We ran DD-r²SCANH with spin-orbit coupling on tetragonal LaTaO4 in I41/a, #88 and found that its calculated bandgap is 7.39 eV.
We ran G0W0 with spin-orbit coupling on monoclinic ordered Zn2In0.5Al0.5AsSe2 in C2, #5 and found that its calculated bandgap is 2.12 eV.
We ran r²SCAN+U on orthorhombic LiVO3 in Pca21, #29 and found that its calculated bandgap is 3.51 eV. In experiments on LiVO3 (C2/c), the band gap is 3.1 eV (powder, 295 K, diffuse reflectance).
When cubic Ag3VTe4 in P-43m, #215 is calculated with HSE06, the calculated bandgap is 1.20 eV.
When rhombohedral CeNi3 in R-3m, #166 is calculated with r²SCAN+rVV10, the calculated bandgap is 0.00 eV.
We ran HSE06 on monoclinic Tb2Br3 in C2/m, #12 (remark: 4f levels left out) and found that its calculated bandgap is 1.18 eV.
We ran r²SCANh on CaC2-III in C2/m and found that its calculated bandgap is 3.38 eV.
We ran an optimally tuned hybrid with spin-orbit coupling on alpha-SnS and found that its calculated bandgap is 1.17 eV. In experiments on it, the band gap is 1.1 eV (orthorhombic, approximate).
We ran HSE06 on orthorhombic Be13C5N2 in Pnnm, #58 and found that its calculated bandgap is 2.18 eV.
We ran r²SCAN+U on orthorhombic MnSc2O4 in Cmcm, #63 and found that its calculated bandgap is 2.49 eV.
We ran r²SCANh on GeAs in C2/c and found that its calculated bandgap is 1.96 eV. In experiments on GeAs (monoclinic layered, C2/m), the band gap is 0.8 eV (single crystal, 77 K, scanning tunnelling spectroscopy).
When monoclinic In17NbSb6S36 in Pm, #6 is calculated with HSEsol, the calculated bandgap is 0.80 eV.